Computed values

formula, symmetry, lab value, method, formation energy per atom [eV/atom]
Zn2Sn2As3P, "C2, monoclinic", -, r2SCAN+rVV10, -0.25
Mg2Cd2TeSe3, "C2, monoclinic", -, r2SCAN+rVV10, -1.00
Pr2Co3RuSi4, "P-4m2, tetragonal", -, DFT-r2SCAN, -0.73
SrPb3S4, R-3m, -, r2SCAN+rVV10, -1.12
BaLa2Y2O7, "P42/mnm, tetragonal", -, DFT-HSE06, -3.43
LiCo2O4, "C2/c, monoclinic", -, r2SCAN+U, -1.40
HfMoSb4, "Cm, monoclinic", -, HSEsol, -0.32
Ag5Zn4Al, "P4/mmm, tetragonal", -, DFT-r2SCAN, -0.03
LiTaO3, R-3c, "LiTaO3 (rhombohedral, R3c): formation enthalpy = -2.935 eV/atom (powder, 298 K, oxide melt solution calorimetry with thermochemical cycle)", r2SCAN+U, -3.02
CuScSe2, "Pnma, orthorhombic", -, r2SCAN+rVV10, -1.28
CuNi2Te4, "Fd-3m, cubic", -, DFT-r2SCAN, -0.19
La3Co2Ga3, "Cmcm, orthorhombic", -, DFT-r2SCAN, -0.41
Si2C6H18S, "C2/c, monoclinic", -, DFT-r2SCAN, -0.27
Sc4MgGa3, "R-3m, rhombohedral", -, DFT-r2SCAN, -0.54
Y2IrO6, "P21/c, monoclinic", -, DFT-r2SCAN, -2.48
B4COCl6, Pnma, -, rev-vdW-DF2, -0.76
NdFeAl4, "Pmma, orthorhombic", -, DFT-r2SCAN, -0.39
Cu2InGaS4, "I-4, tetragonal", -, r2SCAN+rVV10, -0.67
BaZn(CO3)2, R-3, -, r2SCAN+rVV10, -2.03
CuGaCr4Se8, "F-43m, cubic", -, DFT-r2SCAN, -0.79
Ca2Nb2O7, P21, "formation enthalpy = -3346 kJ/mol, or -3.153 eV/atom (298.15 K)", DFT-r2SCAN, -3.20
Ba3Ru2O9, "R-3c, rhombohedral", -, DFT-r2SCAN, -2.04
Sc4SeS3, "R-3m, rhombohedral", -, r2SCAN+rVV10, -2.08
Rb12Au5Bi, "Immm, orthorhombic", -, DFT-r2SCAN, -0.26
NiAs-type MnSb, P63/mmc, "formation enthalpy = -27.2 kJ/mol, or -0.141 eV/atom (hexagonal, 298 K)", DFT-r2SCAN, -0.23
Sr4Zn3Ga, "Pm, monoclinic", -, DFT-r2SCAN, -0.27
LaCoGeN, P4/nmm, -, DFT-r2SCAN, -0.86
Ba3SrTi4O12, "I4mm, tetragonal", -, DFT-r2SCAN, -3.41
PrCrB4, Pbam, -, DFT-r2SCAN, -0.54
Ti6PtIn, "Fm-3m, cubic", -, DFT-r2SCAN, -0.33
CaRhBi2, "P4/nmm, tetragonal", -, DFT-r2SCAN, -0.55
Ba3Ir2O7, "I4/mmm, tetragonal", -, DFT-r2SCAN, -1.97